{"compound": "NbSCl", "space_group": "P6_3mc", "method": "vdW-DF-cx", "calculated least direct gap [eV]": 1.09}
{"compound": "Mo11Rh", "space_group": "Immm", "method": "r2SCAN", "density [g/cm³]": 10.33, "energy above competing phases [meV/atom]": 85, "cohesive energy [eV/atom]": 5.56, "states at Fermi level [per eV per atom]": 0.83}
{"compound": "Ac2O2Te", "space_group": "I4/mmm", "system": "temperature: 300, bands: hse06, carriers: holes, doping: 19", "method": "phonons at Γ and the response to a field (r2SCAN)", "static permittivity, as AMSET was given it": 18.7, "polar phonon's effective energy [meV]": 30}
{"compound": "NbS2Cl2", "space_group": "C2/m", "method": "r2SCAN", "formation energy [eV per atom]": -1.24}
{"compound": "LiMg2Al", "space_group": "Fm-3m", "method": "r2SCAN", "net magnetic moment [μB per atom]": 0.00}
{"compound": "Tl3SeCl", "space_group": "Pnma", "method": "r2SCAN+rVV10", "density [g/cm³]": 7.88, "cohesive energy [eV/atom]": 2.87, "states at Fermi level [per eV per atom]": 0.006}
{"compound": "TlRaLaF6", "space_group": "I4mm", "method": "HSE06", "calculated band gap [eV]": 5.37}
{"compound": "TiMo2", "space_group": "I4/mmm", "method": "BEEF-vdW", "density [g/cm³]": 8.34, "states at Fermi level [per eV per atom]": 0.76}
{"compound": "Sn3Sb2Te3", "space_group": "P4/mmm", "method": "r2SCAN, for the best-conducting or the mean polarisation", "energy of the lowest plasmon for the best-conducting or the mean polarisation [eV]": 15.23}
{"compound": "NaLiSiO3", "space_group": "Cc", "method": "r2SCAN", "calculated band gap [eV]": 5.25}
{"compound": "LaCuSb2", "space_group": "P4/nmm", "system": "wavelength: 633, thickness: 10", "method": "r2SCAN+rVV10", "least plasma energy over polarisations [eV]": 1.39, "reflectance at 633 nm [%]": 45, "plasmonic quality −ε1/ε2 at 633 nm": 0.00, "lightness L*": 74, "redness a*": -1, "yellowness b*": -1}
{"compound": "RbCuTe", "space_group": "Pnma", "method": "r2SCAN+rVV10", "net magnetic moment [μB per atom]": 0.00}
{"compound": "TlSbS2", "space_group": "R-3m", "method": "r2SCAN+rVV10", "hole mass in the heaviest direction [mₑ]": 0.24, "holes' distance to the next band at their edge [eV]": 2.30, "electrons' least distance to the next band, among the states near their edge [eV]": 1.22, "holes' least distance to the next band, among the states near their edge [eV]": 2.18, "greatest mass of either carrier in any direction [mₑ]": 0.24}
{"compound": "Zn5Zr2Se4Cl10", "space_group": "P2", "method": "derived from a calculation of effective masses (r2SCAN on HSE06+D3's structure, without spin-orbit coupling)", "mean electron mass within the layers in r2SCAN [mₑ]": 2.69}
{"compound": "NaTaSi2P4", "space_group": "R3m", "method": "r2SCAN+rVV10", "volume [Å³ per atom]": 18.6}
{"compound": "Bi2Pt3Se6", "space_group": "P3m1", "method": "r2SCAN", "net magnetic moment [μB per atom]": 0.00}
{"compound": "ordered Sr0.5Ca0.5AgI3", "space_group": "R-3", "method": "HSE06", "calculated band gap [eV]": 4.14}
{"compound": "ScTiBe2Ge2", "space_group": "P6_3/mmc", "method": "r2SCAN", "formation energy [eV per atom]": -0.54}
{"compound": "V3Te4", "space_group": "C2/m", "method": "r2SCAN+rVV10", "volume [Å³ per atom]": 23.9, "experiment": "volume 22.29 Å³/atom (diffraction)"}
{"compound": "RbCu3Br4", "space_group": "I222", "method": "r2SCAN", "electronic permittivity by r2SCAN": 3.83}
{"compound": "AcBiO2Se", "space_group": "Cm", "method": "r2SCAN", "net magnetic moment [μB per atom]": 0.00}
{"compound": "CaMgTi2O6", "space_group": "P4_2mc", "method": "r2SCAN", "formation energy [eV per atom]": -3.31}
{"compound": "calcium hydride iodide", "space_group": "P4/nmm", "method": "AMSET in r2SCAN with spin-orbit coupling", "mobility of holes at 300 K by AMSET [cm²/(V s)]": 18, "peak power factor with holes at 300 K by AMSET [μW/(cm K²)]": 4.6, "Seebeck coefficient with 10¹⁹ holes per cm³ at 300 K by AMSET [μV/K]": 260}
{"compound": "BeZn2P2", "space_group": "I-42d", "system": "temperature: 300", "method": "self-consistent phonons (a learned potential corrected by r2SCAN, on DFT's structure as the potential relaxed it when warm)", "lowest static frequency in the superlattice at 300 K by SCPH in a potential corrected to r2SCAN [cm⁻¹]": 47, "static frequency of the softest mode that doubles the cell at 300 K by SCPH in a potential corrected to r2SCAN [cm⁻¹]": 50, "static frequency of the lowest optical mode at Γ at 300 K by SCPH in a potential corrected to r2SCAN [cm⁻¹]": 73, "static frequency of the lowest optical mode at Γ, if it's polar, at 300 K by SCPH in a potential corrected to r2SCAN [cm⁻¹]": 73, "anharmonicity σ at 300 K by SCPH in a potential corrected to r2SCAN": 0.32, "volume at 300 K by SCPH in a potential corrected to r2SCAN [Å³ per atom]": 16.75}